Computed values

We ran r2SCAN on InRbS<sub>2</sub> in I-4m2 and found that its volume is 28 Å³ per atom. Measurements on InRbS2 (C2/c) find a volume of 29.33 Å³/atom (diffraction). We ran r2SCAN on Cl<sub>2</sub>Cs<sub>5</sub>P<sub>2</sub>V in P4<sub>2</sub>/m and found that its volume is 43 Å³ per atom. We ran r2SCAN+U on Fe<sub>2</sub>O<sub>11</sub>Sr<sub>2</sub>W<sub>2</sub> in R32 and found that its volume is 18 Å³ per atom. We ran r2SCAN on lithium tetrafluoroberyllate in Cmcm and found that its volume is 9 Å³ per atom. Measurements on Li2BeF4 (R-3) find a volume of 10.82 Å³/atom (diffraction). When Mg<sub>2</sub>Ni<sub>3</sub>O<sub>6</sub>Zn in Pmmm is calculated with r2SCAN, the volume is 9 Å³ per atom. We ran PBEsol on F<sub>6</sub>HfNaRb in P4/nmm and found that its volume is 18 Å³ per atom. When F<sub>2</sub>Li<sub>2</sub>O<sub>4</sub>PV in C2 is calculated with r2SCAN, the volume is 10 Å³ per atom. When FeIr<sub>4</sub>Mn in P4/mmm is calculated with r2SCAN, the volume is 14 Å³ per atom. We ran r2SCAN on Ir<sub>2</sub>K<sub>3</sub>NdO<sub>9</sub> in P-3m1 and found that its volume is 14 Å³ per atom. When FeMn<sub>2</sub>MoO<sub>6</sub> in P1 is calculated with r2SCAN+U, the volume is 11 Å³ per atom. When AgCuF<sub>6</sub>Rb<sub>2</sub> in I4/mmm (spin polarization neglected) is calculated with r2SCAN, the volume is 15 Å³ per atom. We ran r2SCAN on Ac<sub>2</sub>CuO<sub>6</sub>Tc in P-1 and found that its volume is 13 Å³ per atom. We ran r2SCAN on Si<sub>8</sub>Y<sub>3</sub>Zr<sub>7</sub> in P-62m and found that its volume is 20 Å³ per atom. When F<sub>6</sub>LiMgV in P4<sub>2</sub>nm is calculated with r2SCAN+U, the volume is 11 Å³ per atom. We ran PBE on Hf<sub>2</sub>Ni in I4/mcm and found that its volume is 18 Å³ per atom. As measured, Hf2Ni (I4/mcm) has a volume of 17.95 Å³/atom (diffraction). When α-Sr3(PO4)2 in R-3m is calculated with r2SCAN+rVV10, the volume is 13 Å³ per atom. Experimentally, it has a volume of 12.76 Å³/atom (300 K, diffraction). We ran r2SCAN on Ba<sub>3</sub>CaNd<sub>2</sub>Zn<sub>12</sub> in Imm2 and found that its volume is 24 Å³ per atom. We ran r2SCAN on GdYSc4Al4 in P-421m and found that its volume is 23 Å³ per atom. When AsFeGeMn<sub>3</sub> in P4mm is calculated with r2SCAN, the volume is 14 Å³ per atom. We ran r2SCAN+U+rVV10 on Br<sub>6</sub>Cs<sub>2</sub>MnPd in Fm-3m and found that its volume is 30 Å³ per atom. When PbGa2Br8 in C2/m is calculated with rev-vdW-DF2, the volume is 35 Å³ per atom. We ran r2SCAN+rVV10 on In<sub>5</sub>P<sub>3</sub>S<sub>3</sub> in Pmm2 and found that its volume is 26 Å³ per atom. When B<sub>2</sub>Ca<sub>2</sub>MgNi<sub>7</sub> in R3m is calculated with r2SCAN, the volume is 13 Å³ per atom. When lithium beryllium silicate in I-42m is calculated with r2SCANh, the volume is 9 Å³ per atom. Experiment gives Li2BeSiO4 (Pc) a volume of 8.88 Å³/atom (diffraction).